Computed values

DFT (r2SCAN) gives Cu2MgSiTe4 (space group I-42m) (remark: no self-trapped carrier was found) a self-trapping energy for holes of 0.00 eV.
r²SCAN+U gives ZnNi7Al16O32 (space group Cm) a bulk modulus B0 of 209 GPa.
r²SCAN+rVV10 predicts that MgZn3Se4 (space group I-42m) has a crystal elongation from the Wulff construction of 1, an ECS flatness of 1.02, a dominant facet family's share of the equilibrium crystal shape (ECS) area of 66 %, an average surface energy of the equilibrium crystal shape of 0.57 J/m², an E_form (5 nm NP) of -0.863 eV atom⁻¹ and a sphericity of the Wulff shape of 0.909.
DFT (r2SCAN) predicts that the (110) surface of ScIr7 (space group Fm-3m) has a work function φ of 4.66 eV.
r²SCAN+rVV10 predicts that Zr5CuBi3 (space group P63/mcm) has a crystal density of 9.77 g/cm³, an energy relative to competing phases of -70 meV/atom, a cohesive energy Ec of 5.14 eV atom⁻¹ and a density of states at the Fermi energy of 0.49 per eV per atom.
r²SCAN+rVV10 gives Al2BiP (space group I-42d) a shear modulus of elasticity of 37 GPa and an E of 94 GPa.
hybrid DFT (HSE06) predicts that BiO2 (space group C2/c) (no spin) has a calculated smallest direct band-gap energy Eg,dir of 2.35 eV and a crystal density of 8.95 g/cm³. When BiO2 (monoclinic, C2/c) is measured, the optical gap is 2.0 eV (powder, UV-Vis diffuse reflectance).
hybrid DFT (HSE06) gives AgZn3InS5 (space group P1) a calculated band gap of 2.44 eV.
hybrid DFT (HSE06) gives Mg6Ge2Si (space group Immm) a calculated band gap of 0.52 eV.
r²SCAN+rVV10 gives Y9In3N2 (space group P-3m1) (remark: the magnetic order is undecided) a maximum local moment m_max of 0.08 Bohr magnetons, a saturation magnetic polarisation Js of 0.06 T and an absolute value of the spin polarization at EF of 29 %.
hybrid DFT (HSE06) gives diamond cubic Si (space group Fd-3m) a calculated smallest direct band-gap energy Eg,dir of 3.31 eV. When Si (Fd-3m) is measured, the smallest direct gap is 3.48 eV.
DFT (r2SCAN) gives YMnB (space group Cmcm) a calculated band gap of 0.00 eV.
hybrid DFT (HSE06) gives Al16As15PS48 (space group Cm) a calculated band gap of 1.84 eV.
DFT (r2SCAN) predicts that the (10-1) surface of Zr3SnO8 (space group P2) has an E_surf of 2.02 J/m².
DFT (r2SCAN) predicts that Tm4SnSe3 (space group I4/mmm) has an E_f of -1.68 eV atom⁻¹.
G0W0 with spin-orbit coupling predicts that chalcopyrite AgAlS2 (space group I-42d) has a calculated band gap of 3.43 eV. As measured, it has a band gap of 3.19 eV (single crystal, 300 K, thermoreflectance).
DFT (r2SCAN) gives the (0001) surface of TaCo (space group R-3m) (remark: on the TaCo side of (0001), with the saddle 0.63 eV below the gas) a r2SCAN H2O(g) dissociative chemisorption barrier of 0.00 eV.
DFT (r2SCAN) predicts that the (013) surface of Y12Ag5In (space group Immm) has an E_surf of 1.13 J/m².
r²SCAN+U+rVV10 (on a learned potential's structures, which DFT didn't relax again where its forces were small, with any size correction from that potential's own relaxations) gives Ni2GeO4 (space group Fd-3m) (remark: here with no correction for the supercell's size) a V_O hopping barrier E_mig for the easiest percolating pathway of 1.30 eV.
G0W0 from r²SCAN (with r²SCAN's spin-orbit coupling added) predicts that GeSb2Se4 (space group R-3m) has a calculated lowest direct G₀W₀ quasiparticle gap including SOC of 0.42 eV and a calculated offset of the smallest direct gap above the band gap in G0W0 with SOC of 0.00 eV.
r²SCAN+U predicts that CdCo15(CO3)16 (space group R-3) has a crystal density of 4.28 g/cm³ and an energy relative to competing phases of 3 meV/atom.
r²SCAN+rVV10 gives Ca2TiN2 (space group P-3m1) a net spin moment of 0.00 μB per atom.
DFT (r2SCAN) predicts that the (210) surface of rock-salt ScS (space group Fm-3m) has an E_surf of 0.86 J/m².
DFT (r2SCAN) predicts that BaSrGaTaO6 (space group F-43m) has a mean atomic volume of 12.7 Å^3/atom.
DFT (r2SCAN) gives garnet-type Sr3Y2Ge3O12 a net spin moment of 0.00 μB per atom.
DFT (r2SCAN) gives Ti5P3 (space group P6_3/mcm) a crystal elongation from the Wulff construction of 1, an ECS flatness of 1.17, a dominant facet family's share of the equilibrium crystal shape (ECS) area of 45.9 %, an average surface energy of the equilibrium crystal shape of 1.69 J/m², an E_form (5 nm NP) of -1.011 eV atom⁻¹ and a sphericity of the Wulff shape of 0.94.
DFT (r2SCAN) gives LaBiO4 (space group C2/c) a net spin moment of 0.00 μB per atom.
DFT (r2SCAN) gives ZrZnGa2 (space group P4/mmm) a mean atomic volume of 16.5 Å^3/atom.
r²SCAN+U predicts that Na3MoO4 (space group P-1) has an energy relative to competing phases of -1 meV/atom.
DFT (r2SCAN) gives the (001) surface of TlAgHgSe3 (space group Cm) an E_surf of 0.25 J/m².
r²SCAN+rVV10 predicts that the (112) surface of ReO2F3 (space group Cmce) has an E_surf of 0.12 J/m².
r²SCAN+rVV10 predicts that Tm2PbTe (space group I4_1/amd) has an E_f of -1.12 eV atom⁻¹.